When Nb3S in Pm-3n is calculated with MS-B86bl, the calculated electronic band gap is 0.00 eV.

We ran DFT-r2SCAN on SnGePb4 in Cm, monoclinic (at 4 GPa) and found that its largest Pb–ligand distance in the first coordination shell is 2.919 Å and its volumetric change is -8.850 %.

When MoAl4 in I4/m, tetragonal is calculated with DFT-HSE06, the calculated electronic band gap is 0.00 eV.

When Cs2KMoBr6 in Fm-3m is calculated with DFT-r2SCAN (remark: doubtful: two programs disagree under PBEsol), the largest on-site spin moment is 2.516 μ_B.

When AgAuCaO2 in C2/c is calculated with DFT-r2SCAN, the effective mass of electrons is 0.98 mₑ.

When CO2 in Pbcn, orthorhombic is calculated with CHGNet 0.3.0+D3(BJ) (machine-learned potential), the average volume per atom is 15.9 Å³ per atom. In experiments on CO2 (Pa-3), the volume is 14.82 Å³/atom (150 K, diffraction).

We ran DFT-r2SCAN on HfZrAg4 in Immm, orthorhombic and found that its crystal density is 10.52 g/cm^3, its average nearest-neighbour interatomic distance is 2.772 Å, its unit-cell edge length a is 4.741 Å, its unit cell dimension b is 5.689 Å, its lattice parameter c is 8.205 Å and its ⟨d_NN⟩ (Ag site, 3-fold coordination) is 2.736 Å.

When NbGeAs in P4/nmm, tetragonal is calculated with PBEsol+DMFT, the maximum PM-phase persistent d-shell moment is 0.049 μ_B, the maximum equal-time d-shell moment is 1.709 μ_B and the quasiparticle mass renormalization is 1.065.